monoclinic MnO8TlW2 (P2/c)
functional: PBE+U
volume: 13 Å³/atom

hexagonal C3NbV4 (P63/mmc), pressure: 5 GPa
functional: DFT (r2SCAN)
a: 2.884 Å
lattice parameter c: 23.66 Å
mass density: 6.483 g/cm³
mean distance to the closest neighbouring atom: 2.125 Å

Ge3O9Sb2, nanosheet, uniaxial strain εyy = +0.5%, y in-plane and ⊥ shortest lattice vector
functional: DFT (PBEsol)
calculated lowest direct bandgap: 4.072 eV

NbP (P-6m2)
functional: PET-OMat-S (machine-learned potential)
lowest ω_opt(Γ) (< 0 if imaginary): 340.6 cm⁻¹

monoclinic MoO8TiV2 (Cm)
functional: MACE-MPA-0 (machine-learned potential)
remark: without LO-TO splitting
highest-frequency Γ mode without LO–TO splitting: 813 cm⁻¹

cubic perovskite CsCaF3 (Pm-3m), -1% biaxial strain in the (001) plane
functional: DFT (PBEsol)
volume: 18 Å³/atom

tetragonal Br4SnSr (P4/nmm)
functional: HSE06@PBE
calculated band gap: 3.3 eV

rhombohedral AlBiO3 (R3m), +1% equibiaxial strain in (0001)
functional: DFT (PBEsol)
strain component in the direction normal to (0001): -0.280 %

monoclinic PtS4Zr (P2/m), +1% [001] uniaxial strain
functional: GW (G₀W₀@PBE)
calculated lowest direct bandgap: 1.323 eV

GaSc2InN4 (P4/mmm)
functional: SevenNet-0 (machine-learned potential)
volume: 12 Å³/atom

Pb3Ge2Sn (P3m1)
functional: PET-OMAD-S (machine-learned potential)
Voigt–Reuss–Hill shear modulus: 11.57 GPa
Young's modulus (Voigt–Reuss–Hill average): 31.45 GPa
elastic modulus C11: 52.22 GPa
elastic modulus C12: 28.23 GPa
elastic modulus C13: 27.98 GPa
elastic modulus C33: 63.32 GPa

WVGe2Si2 (P4mm)
functional: MACE-MPA-0 (machine-learned potential)
K0: 168 GPa

tetragonal ordered Ba0.5Ca0.5TiO3 (P4/mmm), +1% [001] uniaxial strain
functional: DFT (PBE)
strain energy per atom: 0.942 meV/atom
uniaxial stress (+ tensile, − compressive): 2.416 GPa

trigonal As2Mg4O9 (P-3c1), P-3c1 configuration, 67% heteroatomic pairs
functional: DFT (PBE)
energy relative to the P-3c1 ordering with 50% unlike pairs: 66.51 meV/atom

rhombohedral ordered Hf0.5Ti0.5O2 (R-3m)
functional: DFT (PBEsol)
a: 3.491 Å
lattice parameter c: 16.79 Å
mass density: 8.161 g/cm³
mean distance to the closest neighbouring atom: 2.088 Å
experiment: Hf0.5Ti0.5O2 (Pbcn): density = 7.21 g/cm³

rutile O2Ta
functional: DFT (r2SCAN)
heat of formation: -2.8 eV per atom

orthorhombic CdCsF2I (Pmmm), -0.5% equibiaxial strain in (001)
functional: DFT (PBE)
maximum distance from F to its first-shell neighbors: 2.301 Å
strain component in the direction normal to (001): 0.446 %

rhombohedral Br4Cs6O (R-3c)
functional: r2SCAN+D4
calculated band gap: 2.2 eV

Pt6GeSb (I4mm)
functional: DFT (r2SCAN)
density of states within about 0.2 eV of the Fermi energy: 0.665 states/eV per atom

rhombohedral F2LuSe2Y (R-3m), +0.8% equibiaxial strain in (0001)
functional: HSE06@PBE
calculated band gap: 2.9 eV

hexagonal close-packed Ni
functional: DFT (r2SCAN)
remark: doubtful: it includes the strain energy of another functional's geometry
energy relative to the face-centred cubic (fcc) structure: 45.24 meV/atom

trigonal ordered Mg2Ge0.5Si0.5O4 (P3m1)
functional: HSEsol
calculated band gap: 5.8 eV

SSeTi, nanosheet
functional: DFT (PBEsol)
remark: doubtful
VBM depth below vacuum: 6.2 eV

rutile F2Mg (P42/mnm), -2% equibiaxial strain in (001)
functional: DFT (PBE)
strain component in the direction normal to (001): 1.321 %

half-Heusler FeSbTa
functional: DFT (r2SCAN)
remark: without LO-TO splitting
highest-frequency Γ mode without LO–TO splitting: 275 cm⁻¹

SnBiSbTe4 (I-4m2)
functional: PET-OMAD-S+D3(BJ) (machine-learned potential)
remark: without LO-TO splitting
highest-frequency Γ mode without LO–TO splitting: 127 cm⁻¹

B1 AlN
functional: DFT (PBEsol)
Voigt–Reuss–Hill shear modulus: 227.6 GPa
Young's modulus (Voigt–Reuss–Hill average): 530.8 GPa
elastic modulus C11: 458.9 GPa
elastic modulus C12: 167.8 GPa
elastic modulus C44: 307.2 GPa
experiment: AlN (P63mc): shear modulus = 130.8 GPa; AlN (phase not stated): Young's modulus = 352 GPa (ceramic, 298 K, dense single-phase)

tetragonal Ag2KPS4 (I-42m)
functional: DFT (PBEsol)
volume: 22 Å³/atom
experiment: volume = 22.56 Å³/atom (diffraction)

CsCl-type AlNi
functional: DFT (PBE)
volume: 12 Å³/atom
experiment: volume = 11.96 Å³/atom (diffraction)

orthorhombic Al3As2Sb (Imm2), +1% equibiaxial strain in (001)
functional: HSE06@PBE
calculated lowest direct bandgap: 1.715 eV

monoclinic Ge2N4Si (Cc)
functional: DFT (PBE)
a: 6.789 Å
b lattice parameter: 9.527 Å
lattice parameter c: 5.836 Å
mass density: 4.955 g/cm³
mean distance to the closest neighbouring atom: 1.794 Å
∠(a, c) of the conventional cell: 125.4 deg

PbS, sheet
functional: PET-OMat-S (machine-learned potential)
average in-plane Young's modulus Y2D: 18.64 N/m